Computed values

Crystal	Space group	Method	Remark	Formation energy [eV/atom]	experiment
Fe2Co3Pt	P-3m1	PBEsol	-	0.0	-
Co2AgCuAl6	P3m1	MACE-MPA-0 (machine-learned potential)	-	-0.3	-
Co2N	Pnnm	r2SCAN	-	0.2	-
Pt5NiZn4	P4/mmm	PBEsol	-	-0.5	-
Ir4B	R-3m	SCAN+rVV10	doubtful: it includes the strain energy of another functional's geometry	0.1	-
TaV3Cu4	Pmm2	PET-OMat-S (machine-learned potential)	-	0.1	-
Ag2Au6BiSb	C2	HSE06	-	0.0	-
ZnSnSeTe	P3m1	N12	doubtful: it includes the strain energy of another functional's geometry	-0.3	-
Cd2MgS3	I4/mmm	r2SCAN-L	doubtful: it includes the strain energy of another functional's geometry	-1.0	-
MoWO6	P4mm	WC	doubtful: it includes the strain energy of another functional's geometry	-2.1	-
Sr3ZnO4	Amm2	MACE-MPA-0 (machine-learned potential)	-	-2.4	-
Sc2CrCu9	P4/mmm	mBEEF	doubtful: it includes the strain energy of another functional's geometry	0.0	-
SnZrMoSe6	P3m1	optPBE-vdW	doubtful: it includes the strain energy of another functional's geometry	-0.6	-
Pb2SSe	P4/mmm	r2SCAN	-	-0.7	-
SrMg2Pt	Cmcm	BEEF-vdW	-	-0.6	-
Ti5NbCo6	Immm	rVV10	doubtful: it includes the strain energy of another functional's geometry	-0.3	-
Fe3Co3Ni4	P3m1	HSE06	-	0.0	-
SrAg4Zn	P-6m2	optB88-vdW	-	-0.2	-
CaTiCl6	R-3	HSE06	-	-1.9	-
BiSb2Te4	R-3m	rVV10	-	-0.1	-
A15 trimolybdenum silicide	-	LAK	-	-0.3	formation enthalpy = -122 kJ/mol (molten-electrolyte EMF)
CoAu3	Pm-3m	PBEsol	not the ground state	0.3	-
Ti2NbVSi4	Pmmm	HSE06	doubtful: it includes the strain energy of another functional's geometry	-0.5	-
Na3CrO4	I-42m	RPA@r2SCAN	-	-1.9	-